Simulation summary

Q: What does r²SCAN+D3(BJ) give for triclinic C$_{8}$H$_{7}$BrO$_{2}$Ru (P$\bar{1}$) (P = 2 GPa)?
A: The V/N is 10.4 A^3/atom.
Experiment gives C8H7BrO2Ru (P-1) at ambient pressure a volume of 12.71 Å³/atom (298 K, diffraction).

Q: What does SevenNet-0+D3(BJ) (machine-learned potential) give for rhombohedral lithium scandium lead oxide LiScPb$_{2}$O$_{6}$ (R3)?
A: The C$_{44}$ is 44.56 GPa, the ν$_{VRH}$ is 0.296, the polycrystalline longitudinal sound velocity is 4.534 km s⁻¹, the v$_{t}$ (polycrystal) is 2.441 km s⁻¹ and the Debye temperature from elastic wave velocities is 348.3 K.

Q: What does DD-r²SCANH+SOC give for monoclinic CsRbK$_{2}$Pt$_{2}$Te$_{4}$ (C2) ((010) biaxial strain, ε = -1%)?
A: The calculated minimum direct band gap is 2.390 eV.

Q: What does PBEsol give for orthorhombic cesium uranium oxide Cs$_{2}$UO$_{4}$ (Cmmm) (remark: doubtful)?
A: The electron effective mass m* is 5.19 mₑ.

Q: What does r²SCAN+D3(BJ) give for triclinic C$_{30}$H$_{16}$N$_{9}$ (P$\bar{1}$) (P = 2 GPa)?
A: The net spin moment is 0.02 μB per atom.

Task: estimate the LDA result for TiAl5TaRe2 (Cm).
Answer: N(E) within ~0.2 eV of E$_{F}$ 0.529 states/eV per atom

Task: estimate the vdW-DF-C09 result for AsSe (P63/mmc) (at 4.5 GPa).
Answer: Fermi-surface average of v$_{F}$ 5.284 10⁵ m/s and enthalpy relative to the Cmc21 phase 349.0 meV atom⁻¹

Task: estimate the PBEsol result for monoclinic lead zirconium oxide PbZrO$_{3}$ (P2$_{1}$/m) (-1.2% uniaxial deformation along [010]).
Answer: ΔE vs. the undeformed cell 1.033 meV atom⁻¹ and uniaxial stress (tension positive) -1.831 GPa

Q: What does PBEsol give for tetragonal mercury tantalum oxide HgTa$_{2}$O$_{6}$ (P4$_{2}$/mnm) ((001) biaxial strain, ε = +3%)?
A: The calculated minimum direct band gap is 2.078 eV.

Q: What does PBEsol+SOC give for YMnNiGe2 (I-4m2)?
A: The N(E) within ~0.2 eV of E$_{F}$ is 0.836 states/eV per atom, the highest spin magnetic moment among all atomic sites is 2.773 μ_B and the maximum on-site orbital magnetic moment (absolute value) is 0.007 μ_B.

Q: What does PBEsol give for orthorhombic Mg$_{5}$TeSe$_{4}$ (Immm) ((100) biaxial strain, ε = +1%)?
A: The V/N is 21.6 A^3/atom.

Q: What does PBEsol give for Ir₆CrTi (#123) (remark: without LO-TO splitting)?
A: The highest phonon wavenumber at q = 0 (without LO–TO splitting) is 258 cm-1.

Q: What does r²SCAN give for rhombohedral Ru$_{3}$Co$_{2}$Al$_{5}$ intermetallic (R$\bar{3}$m) (P = 6 GPa)?
A: The reflectance at 589 nm is 40.31 %, the index of refraction n for 589 nm light is 2.862, the extinction coefficient κ (λ = 589 nm) is 2.065, the index of refraction n for 193 nm light is 2.482 and the extinction coefficient κ (λ = 193 nm) is 1.388.

Q: What does HSE06+D3 give for C2H6Cl5SeTa (Cmc21)?
A: The calculated minimum direct band gap is 3.318 eV.

Task: estimate the revTPSS result for trigonal Hf$_{2}$SnS$_{4}$Te$_{2}$ (P3m1) ((0001) biaxial strain, ε = -0.8%).
Answer: N(E) within ~0.2 eV of E$_{F}$ 0.253 states/eV per atom

Task: estimate the r²SCAN-L result for cubic MnAl intermetallic (Pm$\bar{3}$m).
Answer: net spin moment 0.96 μB per atom

Task: estimate the rVV10 result for HfVSe3Te (P3m1).
Answer: lowest zone-centre optic mode frequency (negative when imaginary) 23.36 cm-1

Task: estimate the rVV10 result for triclinic C$_{18}$H$_{12}$N$_{6}$NiS$_{4}$ (P$\bar{1}$).
Answer: lowest zone-centre optic mode frequency (negative when imaginary) 46.05 cm-1

Q: What does N12-SX give for BaMgAg2As2O8 (P-3) (on the lattice of BaMgAg2V2O8)?
A: The calculated band gap E$_{g}$ is 3.52 eV.

Task: estimate the r²SCAN+rVV10 result for IrCo2 (P-3m1) (remark: doubtful: it includes the strain energy of another functional's geometry).
Answer: formation energy from the elements 0.07 eV/atom

Q: What does HISS give for tetragonal Y$_{2}$CuZn$_{4}$Ga$_{3}$ intermetallic (P$\bar{4}$m2)?
A: The N(E) within ~0.2 eV of E$_{F}$ is 0.263 states/eV per atom.

Q: What does PBEsol give for hexagonal hafnium niobium germanide HfNbGe$_{2}$ (P$\bar{6}$m2) (P = 5 GPa) (remark: doubtful)?
A: The extinction coefficient κ (λ = 589 nm) is 2.038.

Q: What does PBEsol give for PbTiGeO5 (C2/c) (at 8 GPa)?
A: The V/N is 12.2 A^3/atom.

Task: estimate the rev-vdW-DF2 result for tetragonal Pt$_{3}$Cu$_{5}$ intermetallic (P4mm) (remark: doubtful: it includes the strain energy of another functional's geometry).
Answer: formation energy from the elements -0.08 eV/atom